Simulation summary

1. Li2O in Fm-3m, No. 225, temperature: 300: Boltzmann equation in PET-MAD, on a structure that the potential relaxed and DFT didn't ratio of coherences' conductivity κC to total lattice thermal conductivity at 300 K (Boltzmann equation, machine-learned force field) 2.58 %, four-phonon scattering rate normalized to the total rate for heat-carrying phonons at 300 K (BTE with MLP force constants) 8.7 %, MFP below which phonons contribute 50% of κ_lat at 300 K (ML potential, BTE) 13.1 nm, κL along a at 300 K (MLIP, BTE) 26.72 W m-1 K-1, κph,b (300 K, MLIP + BTE) 26.72 W m-1 K-1, phonon thermal conductivity along the c axis at 300 K from the BTE with an ML potential 26.72 W m-1 K-1
2. calcite-type ScBO3 in R-3c, temperature: 300: Boltzmann equation in PET-MAD, on a structure that the potential relaxed and DFT didn't ratio of coherences' conductivity κC to total lattice thermal conductivity at 300 K (Boltzmann equation, machine-learned force field) 2.63 %, four-phonon scattering rate normalized to the total rate for heat-carrying phonons at 300 K (BTE with MLP force constants) 5.6 %, MFP below which phonons contribute 50% of κ_lat at 300 K (ML potential, BTE) 29.1 nm, κL along a at 300 K (MLIP, BTE) 16.18 W m-1 K-1, κph,b (300 K, MLIP + BTE) 16.18 W m-1 K-1, phonon thermal conductivity along the c axis at 300 K from the BTE with an ML potential 17.09 W m-1 K-1; vs lab value: thermal conductivity 23 W/(m K) (along c, 300 K, absolute steady-state longitudinal heat flow)
3. AgCdGaTe3 in Cm, temperature: 300: Boltzmann equation in PET-MAD, on a structure that the potential relaxed and DFT didn't ratio of coherences' conductivity κC to total lattice thermal conductivity at 300 K (Boltzmann equation, machine-learned force field) 2.85 %, four-phonon scattering rate normalized to the total rate for heat-carrying phonons at 300 K (BTE with MLP force constants) 19.7 %, MFP below which phonons contribute 50% of κ_lat at 300 K (ML potential, BTE) 94.2 nm, κL along a at 300 K (MLIP, BTE) 2.23 W m-1 K-1, κph,b (300 K, MLIP + BTE) 2.62 W m-1 K-1, phonon thermal conductivity along the c axis at 300 K from the BTE with an ML potential 2.32 W m-1 K-1
4. SrZnNi3O8 in R-3m, No. 166, temperature: 300: Boltzmann equation in PET-OMat, on a structure that the potential relaxed and DFT didn't ratio of coherences' conductivity κC to total lattice thermal conductivity at 300 K (Boltzmann equation, machine-learned force field) 7.48 %, four-phonon scattering rate normalized to the total rate for heat-carrying phonons at 300 K (BTE with MLP force constants) 3.3 %, MFP below which phonons contribute 50% of κ_lat at 300 K (ML potential, BTE) 12.3 nm, κL along a at 300 K (MLIP, BTE) 6.20 W m-1 K-1, κph,b (300 K, MLIP + BTE) 6.20 W m-1 K-1, phonon thermal conductivity along the c axis at 300 K from the BTE with an ML potential 3.79 W m-1 K-1
5. AgZnGaTe3 in Cm, No. 8, temperature: 300, grain: 20: Boltzmann equation in PET-MAD, on a structure that the potential relaxed and DFT didn't ratio of coherences' conductivity κC to total lattice thermal conductivity at 300 K (Boltzmann equation, machine-learned force field) 1.72 %, four-phonon scattering rate normalized to the total rate for heat-carrying phonons at 300 K (BTE with MLP force constants) 19.5 %, MFP below which phonons contribute 50% of κ_lat at 300 K (ML potential, BTE) 114.1 nm, κL along a at 300 K (MLIP, BTE) 3.74 W m-1 K-1, κph,b (300 K, MLIP + BTE) 3.82 W m-1 K-1, phonon thermal conductivity along the c axis at 300 K from the BTE with an ML potential 3.59 W m-1 K-1
6. Ba3Hf2O7 in I4/mmm, No. 139, temperature: 300: Boltzmann equation in PET-MAD, on a structure that the potential relaxed and DFT didn't ratio of coherences' conductivity κC to total lattice thermal conductivity at 300 K (Boltzmann equation, machine-learned force field) 9.00 %, four-phonon scattering rate normalized to the total rate for heat-carrying phonons at 300 K (BTE with MLP force constants) 11.1 %, MFP below which phonons contribute 50% of κ_lat at 300 K (ML potential, BTE) 13.6 nm, κL along a at 300 K (MLIP, BTE) 5.17 W m-1 K-1, κph,b (300 K, MLIP + BTE) 5.17 W m-1 K-1, phonon thermal conductivity along the c axis at 300 K from the BTE with an ML potential 2.80 W m-1 K-1
7. ZnTe in F-43m, No. 216, temperature: 300: Boltzmann equation in PET-MAD, on a structure that the potential relaxed and DFT didn't ratio of coherences' conductivity κC to total lattice thermal conductivity at 300 K (Boltzmann equation, machine-learned force field) 0.99 %, four-phonon scattering rate normalized to the total rate for heat-carrying phonons at 300 K (BTE with MLP force constants) 23.9 %, MFP below which phonons contribute 50% of κ_lat at 300 K (ML potential, BTE) 728.0 nm, κL along a at 300 K (MLIP, BTE) 27.99 W m-1 K-1, κph,b (300 K, MLIP + BTE) 27.99 W m-1 K-1, phonon thermal conductivity along the c axis at 300 K from the BTE with an ML potential 27.99 W m-1 K-1; vs lab value: thermal conductivity 0.18 W/(cm K) (cubic, 300 K), thermal conductivity 18 W/(m K) (300 K)
8. Ca4Al6O13 in I-43m, temperature: 300: Boltzmann equation in PET-MAD, on a structure that the potential relaxed and DFT didn't ratio of coherences' conductivity κC to total lattice thermal conductivity at 300 K (Boltzmann equation, machine-learned force field) 10.57 %, four-phonon scattering rate normalized to the total rate for heat-carrying phonons at 300 K (BTE with MLP force constants) 7.5 %, MFP below which phonons contribute 50% of κ_lat at 300 K (ML potential, BTE) 29.5 nm, κL along a at 300 K (MLIP, BTE) 5.10 W m-1 K-1, κph,b (300 K, MLIP + BTE) 5.10 W m-1 K-1, phonon thermal conductivity along the c axis at 300 K from the BTE with an ML potential 5.10 W m-1 K-1
9. Lu2O3 in C2/m, temperature: 300, grain: 20: Boltzmann equation in PET-MAD, on a structure that the potential relaxed and DFT didn't ratio of coherences' conductivity κC to total lattice thermal conductivity at 300 K (Boltzmann equation, machine-learned force field) 10.75 %, four-phonon scattering rate normalized to the total rate for heat-carrying phonons at 300 K (BTE with MLP force constants) 10.0 %, MFP below which phonons contribute 50% of κ_lat at 300 K (ML potential, BTE) 22.5 nm, κL along a at 300 K (MLIP, BTE) 3.97 W m-1 K-1, κph,b (300 K, MLIP + BTE) 4.84 W m-1 K-1, phonon thermal conductivity along the c axis at 300 K from the BTE with an ML potential 3.96 W m-1 K-1; vs lab value: Lu2O3 (bixbyite, Ia-3): thermal conductivity 12.6 W/(m K); Lu2O3 (cubic, Ia-3): thermal conductivity 12.5 W/(m K)
10. K2TiGeO5 in P4/nmm, No. 129, temperature: 300: Boltzmann equation in PET-MAD, on a structure that the potential relaxed and DFT didn't ratio of coherences' conductivity κC to total lattice thermal conductivity at 300 K (Boltzmann equation, machine-learned force field) 17.06 %, four-phonon scattering rate normalized to the total rate for heat-carrying phonons at 300 K (BTE with MLP force constants) 12.7 %, MFP below which phonons contribute 50% of κ_lat at 300 K (ML potential, BTE) 6.0 nm, κL along a at 300 K (MLIP, BTE) 3.11 W m-1 K-1, κph,b (300 K, MLIP + BTE) 3.11 W m-1 K-1, phonon thermal conductivity along the c axis at 300 K from the BTE with an ML potential 2.15 W m-1 K-1
11. Ca2Mn3O8 in C2/m, No. 12, temperature: 300: Boltzmann equation in PET-OMat, on a structure that the potential relaxed and DFT didn't ratio of coherences' conductivity κC to total lattice thermal conductivity at 300 K (Boltzmann equation, machine-learned force field) 2.40 %, four-phonon scattering rate normalized to the total rate for heat-carrying phonons at 300 K (BTE with MLP force constants) 3.1 %, MFP below which phonons contribute 50% of κ_lat at 300 K (ML potential, BTE) 46.7 nm, κL along a at 300 K (MLIP, BTE) 9.39 W m-1 K-1, κph,b (300 K, MLIP + BTE) 15.00 W m-1 K-1, phonon thermal conductivity along the c axis at 300 K from the BTE with an ML potential 15.96 W m-1 K-1
12. Ga2O3 in C2/m, No. 12, temperature: 300: Boltzmann equation in PET-MAD, on a structure that the potential relaxed and DFT didn't ratio of coherences' conductivity κC to total lattice thermal conductivity at 300 K (Boltzmann equation, machine-learned force field) 1.89 %, four-phonon scattering rate normalized to the total rate for heat-carrying phonons at 300 K (BTE with MLP force constants) 5.3 %, MFP below which phonons contribute 50% of κ_lat at 300 K (ML potential, BTE) 51.8 nm, κL along a at 300 K (MLIP, BTE) 11.12 W m-1 K-1, κph,b (300 K, MLIP + BTE) 20.61 W m-1 K-1, phonon thermal conductivity along the c axis at 300 K from the BTE with an ML potential 15.56 W m-1 K-1; vs lab value: Ga2O3 (β, C2/m): thermal conductivity 21 W/(m K)